## BCl3 on the Si(100)-(2×1):Cl surface, one Cl on every dimer atom, coverage 0.85 × 10¹⁴ cm⁻², molecular state
RPA@PBEsol//r2SCAN+rVV10 results
remark: not checked against measurements
adsorption energy E_ads (negative = exothermic): -0.20 eV

## bare tungsten(110), reaction [CH3O3S]* + HfCp(NMe2)3 → NMe2* + [CH3O3S]Hf(C5H5)(NMe2)2* (HfCp(NMe2)3 = (cyclopentadienyl)tris(dimethylamido)hafnium) at a full inhibitor layer of methanesulfonic acid (bound by MeSO3H → CH3SO3* + ½ H2; 6.1 per nm²), 10 Pa gas pressure, 1.48 nm² cell
transition-state theory on rev-vdW-DF2//r2SCAN+rVV10 results
remark: not checked against measurements; from a constrained structure, not a true saddle; with estimated vibrations
log10 of the first-order rate constant for reaction of the adsorbed species, in s⁻¹, at 250 °C: -81.9

## γ-Nb4N3 in I4/mmm, r2SCAN structure
LAK results
ρ₀λ product along a (constant mean free path approximation): 9.43 ×10⁻¹⁶ Ω m²
ρ₀λ product along c (constant mean free path approximation): 14.9 ×10⁻¹⁶ Ω m²
ρ0λ from the directionally averaged conductivity in the constant-mean-free-path approximation: 10.7 ×10⁻¹⁶ Ω m²

## a-Si3N4 with 4.3 NH2/nm² and 4.3 NH/nm², reaction N-H* + Ru(EtCp)(NC4H4) → N-Ru(EtCp)* + pyrrole (Ru(EtCp)(NC4H4) = (ethylcyclopentadienyl)(pyrrolyl)ruthenium) at a full inhibitor layer of acetylacetone (enol) (bound by Hacac + NH2* → C5H7O2* + NH3; 3.4 per nm²), less one molecule per cell,, 1.16 nm² surface unit cell
r2SCAN+rVV10 results
remark: one patch of a glass that a learned potential made; the slab has a lower form
Bader charge of the reacting H atom at the transition state: 0.52 e
Bader charge of the reacting Ru atom at the transition state: 0.73 e

## Ru(cyclo[CCHCHCHCH]) adsorbed on Al-terminated RuAl(100)
rev-vdW-DF2 results
Bader net charge Q_ads: -2.12 e
adsorption-induced work function change at a coverage of one adsorbate per 1.07 nm²: 0.40 eV
wavenumber of the stiffest harmonic adsorbate mode: 3146 1/cm

## reaction RuCp2* + O* → Ru(Cp)* + cyclo[CH(O)CHCHCHCH]* on Ru(10-11)
RPBE//rev-vdW-DF2 results
remark: the path may rise further; only an estimate, as no saddle converged
energy barrier measured from the isolated adsorbed reactants: 1.60 eV

## aqueous species Pt(NH3)3(H2O)²⁺, singlet with a square-planar ligand arrangement
B3LYP-D4/C-PCM with no outer waters results
shortest bond length from Pt to ammonia: 2.032 Å
longest bond length from Pt to ammonia: 2.068 Å
length of the Pt–O(aqua) bond: 2.091 Å

## SiO2/relaxed Si0.75Ge0.25(001), model's 2 Ge atoms bonded to three Si and one H in the Si0.75Ge0.25 in a stack
PBEsol on HSE06 geometries results
remark: atoms' shifts narrowly missed their lab check; one small model of the interface; the alloy is an ordered stand-in
mean initial-state Ge 2p BE shift vs. the mean line inside the Si0.75Ge0.25: -0.10 eV
minimum initial-state Ge 2p core-level shift relative to the mean line inside the Si0.75Ge0.25: -0.12 eV
highest initial-state Ge 2p binding-energy shift ΔEB, measured from the mean peak position inside the Si0.75Ge0.25: -0.08 eV

## orthorhombic LuCd3 in #63, r2SCAN-relaxed structure, c < a < b
HSE06 + Boltzmann transport with a constant mean free path results
remark: not checked against measurements
orbital MR (B ⊥ I, Bλ = 100 T nm, three-axis average): 2.6 %
orbital MR (B ⊥ I, Bλ = 1000 T nm, three-axis average): 52 %
longitudinal orbital MR (three-axis average, field × mean free path = 100 T nm): 1.0 %
longitudinal orbital MR (three-axis average, field × mean free path = 1000 T nm): 17 %

## amorphous Ga-Zn oxide (Ga:Zn = 1:2), Zn atom (bonded to 4 O at 1.93 to 2.17 Å), defect-free, quenched sample 1
HSE06 on r2SCAN geometries results
remark: such values missed their lab check; a learned potential made the glass
⁶⁷Zn quadrupolar coupling constant C_Q: 36.2 MHz

## cyclic CCH2CH2CH(O)CHCH2CH2CH adsorbed on the Rh(111) surface
rev-vdW-DF2 results
d(O_ads–Rh_surf), shortest: 1.98 Å
d(C_ads–Rh_surf), shortest: 2.02 Å
d(H_ads–Rh_surf), shortest: 1.80 Å
length of the O–C bond in the adsorbed state: 1.41 Å
maximum C-C bond length within the adsorbate: 1.54 Å
length of the C–H bond in the adsorbed state: 1.18 Å

## cubic Cu in #225, (5 5 -1) facet, vicinal to (110), no surface reconstruction
LDA on rescaled PBEsol geometries results
remark: not checked against measurements
surface formation energy: 2.06 J m⁻²

## Σ3 (55-7)/(-1-13)[1-10] asymmetric tilt grain boundary in rock-salt TiN
r²SCAN results
smallest distance between two N atoms: 2.41 Å
shortest nitrogen-titanium distance: 1.98 Å
smallest distance between two Ti atoms: 2.51 Å

## low-density amorphous InGaZnO4 (5.24 g/cm³), O atom (bonded to 1 In and 2 Ga at 1.83 to 2.06 Å), defect-free, melt-quenched sample 2
HSE06 on r2SCAN geometries results
remark: such values missed their lab check; a learned potential made the glass
¹⁷O quadrupole coupling C_Q (eQV_zz/h): 5.14 MHz

## gas-phase dissociative ionization e⁻ + PH2(NHtBu) → PH(NHtBu) + H⁺ + 2 e⁻
ωB97M-V//ωB97X-D3(BJ) results
remark: not checked against measurements
Eth (thermochemical, 0 K): 16.64 eV

## the reactant complex of the gas-phase ligand exchange MoCl4 + SiH3N(CH3)2 → Mo(N(CH3)2)Cl3 + SiH3Cl, triplet
PW6B95-D3(BJ)//ωB97X-D3(BJ) results
remark: not checked against measurements
ΔH_298 with respect to the isolated reactants: -83.0 kJ mol⁻¹

## IrSi in Pnma, (201) surface, outer planes as cut: Ir/IrSi/IrSi/Ir at depths of 0.0/0.2/1.2/1.5 Å, axes: 5.6 × 3.3 × 6.3 Å
rev-vdW-DF2 results
remark: not checked against measurements
work function Φ: 4.88 eV
experiment: IrSi (Pnma): work function = 5.08 eV (photoemission in UHV)

## beta-MoGe2 in #139
r2SCAN + Boltzmann transport with electron-phonon scattering results
remark: this method missed its lab check on Hall coefficients for a constant mean free path
295 K ordinary Hall coeff. (low field, B along a, − for electrons, + for holes): -7.62 ×10⁻¹⁰ m³/C
low-field ordinary Hall coefficient RH at 295 K for B ∥ c: 57.3 ×10⁻¹⁰ m³/C
directionally averaged low-field Hall coefficient R0 at T = 295 K: 14.0 ×10⁻¹⁰ m³/C
μ_Hall (295 K, e-ph scattering only, from direction-averaged quantities): 51 cm²/(V s)

## a-SiO2 with F coverage of 4.1 nm⁻², surface Si atom (bonded to F and 3 O; 1.6 Å below the surface's top heavy atom; one of 4 alike)
HSE06 ΔSCF on r2SCAN+rVV10 geometries results
remark: its lab check passed, but had no case like this; one small patch, and a learned potential made the glass; the surface is metastable, as it has a lower form
vacuum-referenced Si 2p3/2 core-level binding energy calibrated against one experimental peak: 109.85 eV
Si 2p3/2 binding energy shift relative to the substrate peak: 0.29 eV

## amorphous In-Ga-Zn oxide (In:Ga:Zn = 1:3:2), O atom (neighbours Ga at 1.97 Å (which has 5 O), Ga at 2.01 Å (4 O), Zn at 2.03 Å (5 O), In at 2.14 Å (6 O); 2.66 Å from the defect) at an O vacancy (charge +1; the missing O was bonded to 1 In and 2 Ga; nearest metals Ga at 1.8 Å, Ga at 1.8 Å, In at 2.5 Å, Ga at 3.0 Å and Zn at 3.2 Å)
r²SCAN results
remark: not checked against measurements; a learned potential made the glass; this form is never the stable one in HSE06
oxygen-17 isotropic hyperfine coupling (HFC): -34.6 MHz
principal ¹⁷O hyperfine coupling constant of smallest magnitude: -24.7 MHz
¹⁷O hyperfine tensor eigenvalue of second-largest magnitude: -24.8 MHz
principal ¹⁷O HFCC (largest in magnitude): -54.2 MHz

## N in place of one Si atom 0.6 Å below the Si-terminated C54-TiSi2(111) surface, axes a < b < c, N relaxes off the site
RPBE on rescaled rev-vdW-DF2 geometries results
remark: the same calculation in rev-vdW-DF2 missed its lab check on pure metals; the clean surface is partly reconstructed; metastable, as a structure with a displaced host atom lies lower
substitution energy E_sub with NH3 gas minus 3/2 H2 as the N reservoir and solid Si as the Si reservoir: 1.02 eV

## Cl-covered Ge(100) at 12.5 Cl atoms/nm², starting from the clean p(2×2) buckled-dimer surface, surface unit cell of 1.28 nm²
r2SCAN+rVV10 results
remark: a rebuilt layer, which a real surface needn't reach; from a provisional projection
initial-state average ICOHP of the back bonds to Ge left unbroken, for surface Ge that gains 1 added Cl neighbors: -4.83 eV
avg. ICOHP (Ge–Ge back bonds, intact), after modification, surface Ge bound to 1 added Cl: -5.11 eV

## beta-ZrF4 (100), reaction ZrI4* → Zr vacancy + ZrI4(g) at a top Zr atom (originally bonded to 6 F), surface unit cell of 1.54 nm²
HSE06-D3(BJ)//r2SCAN+rVV10 results
remark: not checked against measurements
E_des of the etch product: 1.57 eV

## amorphous indium gallium zinc oxide with an atomic ratio of In:Ga:Zn = 2:2:1, Ga atom (with a share of the trapped electrons; neighbours O at 1.87, 1.89 and 1.94 Å; nearest metal In at 2.65 Å; 4.68 Å from the defect) at interstitial H (charge -1; as a hydroxyl; nearest metals Ga at 2.3 Å, In at 2.5 Å, In at 2.7 Å, In at 2.9 Å and Zn at 3.2 Å)
LAK ΔSCF on r2SCAN geometries results
remark: not checked against measurements; a learned potential made the glass; metals trap two of the electrons, and in HSE06 such forms are almost never as stable as charge +1; without the cell's charged background, about 0.2 eV higher per unit of positive charge
gallium 2p core-level binding energy minus its mean value in the film without defects: -0.47 eV